Computed values

- B1 zirconium(III) nitride: DFT-LDA cell volume per atom 11.6 Å³ per atom [experiment: volume 11.99 Å³/atom (diffraction)]